First-principles data

1. Cu2STe (R3m): DFT (PBEsol) single-crystal elastic constant C44 1.10 GPa
2. In2Al2PN3 (P3m1): DFT (r2SCAN) atomic volume 15.3 Å³ per atom
3. HfZr3STe7 (P3m1): rev-vdW-DF2 near-Fermi-level density of states (DOS, window half-width ≈ 0.4 eV) 0.328 states/eV per atom
4. ScAuS2 (P3m1, no. 156): hybrid DFT (HSE06) (remark: doubtful) orientationally averaged effective hole mass (harmonic average) 0.437 m_0
5. YAg2Zn2 (I4/mmm, no. 139), +2.4% (110) biaxial strain: hybrid DFT (HSE06) lowest Γ-point phonon frequency excluding acoustic modes (imaginary reported as negative) 81.09 cm-1
6. MgZnSe2 (P3m1): DFT (PBEsol) CBM effective mass 0.13 m_0
7. BaLaMnO4 (I4mm, no. 107): DFT (PBEsol) (remark: without LO-TO splitting) highest phonon wavenumber at q = 0 (without LO–TO splitting) 548 cm-1
8. Mg2Ag2Ga2Se3S3 (P1, no. 1): PET-OMat-S (machine-learned potential) atomic volume 24.3 Å³ per atom
9. HfTeH2 (R-3m, no. 166): r²SCAN+rVV10 E_f -0.62 eV atom⁻¹
10. SrCuBiF (P4/nmm, no. 129): hybrid DFT (HSE06) lowest Γ-point phonon frequency excluding acoustic modes (imaginary reported as negative) 48.08 cm-1
11. InHCl (I4/mmm, no. 139), external pressure of 2 GPa: DFT (r2SCAN) calculated bandgap 2.89 eV
12. TiHf4 (R-3m, no. 166): MACE-MPA-0 (machine-learned potential) E_f 0.16 eV atom⁻¹
13. MgV2S6 (C2/m, no. 12), +1.5% (001) biaxial strain: DFT (PBEsol) calculated minimum direct energy gap 0.771 eV
14. Sr5CdO6 (C2/m, no. 12): DFT (r2SCAN) atomic volume 16.4 Å³ per atom
15. scandium sesquioxide (Sc2O3) (Pbcn, no. 60): DFT (r2SCAN) lowest Γ-point phonon frequency excluding acoustic modes (imaginary reported as negative) 130.1 cm-1, orientationally averaged electronic relative permittivity ε_r,∞ 4.572, orientationally averaged refractive index in the long-wavelength limit 2.138 [experimental value: Sc2O3 (Ia-3): electronic permittivity 4 (from n squared), refractive index 1.994 (at 589 nm)]
16. Pb5Se3Te2 (Immm, no. 71), external pressure of 2 GPa: DFT (PBEsol) lowest Γ-point phonon frequency excluding acoustic modes (imaginary reported as negative) 18.13 cm-1
17. LaAu2B2C (I4/mmm, no. 139): vdW-DF3-opt1 E_f -0.28 eV atom⁻¹
18. YTeF (Cmcm): HISS bulk elastic modulus 49 GPa
19. RhCu8 (I4/mmm, no. 139): MACE-MPA-0 (machine-learned potential) (remark: without LO-TO splitting) highest phonon wavenumber at q = 0 (without LO–TO splitting) 214 cm-1
20. WNiP (P-62m, no. 189): hybrid DFT (HSE06) (remark: doubtful: it includes the strain energy of another functional's geometry) E_f -0.38 eV atom⁻¹
21. CuNbO3 (C2/m, no. 12), -1% (001) biaxial strain: r²SCANh atomic volume 13.5 Å³ per atom [experimental value: unstrained CuNbO3 (C2/m): volume 13.54 Å³/atom (diffraction)]
22. Fe5Si (Cmmm, no. 65): DFT (PBEsol) (remark: doubtful: it relaxed to a cell whose proportions differ from the given one's by over 8%) magnetization M 1.36 μB per atom
23. Sc4CSeS2 (P2/m, no. 10): DFT (r2SCAN) electron-phonon resistivity at 300 K 35.0 uOhm cm
24. Ta2NbVN4 (Pmm2, no. 25): hybrid DFT (HSE06) near-Fermi-level density of states (DOS, window half-width ≈ 0.2 eV) 0.032 states/eV per atom
25. W3Fe (Fm-3m): OFR2 (remark: not the ground state) E_f 0.17 eV atom⁻¹
26. NaCa2SbO (P4/mmm, no. 123): MACE-MPA-0+D3(BJ) (machine-learned potential) atomic volume 21.0 Å³ per atom
27. θ-aluminum(III) oxide, uniaxial strain ε = -1.5% along [010]: r²SCAN+rVV10 atomic volume 9.2 Å³ per atom [experimental value: unstrained Al2O3 (C2/m): volume 9.37 Å³/atom (diffraction)]
28. NbAu (Pmma, no. 51), at the lattice parameters of NbPt: DFT (r2SCAN) (remark: without LO-TO splitting) highest phonon wavenumber at q = 0 (without LO–TO splitting) 233 cm-1
29. Hg4Br3Cl3I2 (Fmm2, no. 42): DFT (LDA) orientationally averaged effective hole mass (harmonic average) 0.501 m_0, highest Gamma-point phonon wavenumber of the calculated cell 242.4 cm-1
30. Y6Al2N (Fm-3m): WC (remark: doubtful: it includes the strain energy of another functional's geometry) E_f -0.68 eV atom⁻¹
31. Zr2PtPdGa2 (P-6m2, no. 187): DFT (r2SCAN) bulk elastic modulus 149 GPa
32. Au2Ag2In3Sn5 (Fmm2): r²SCAN+SOC atomic volume 24.6 Å³ per atom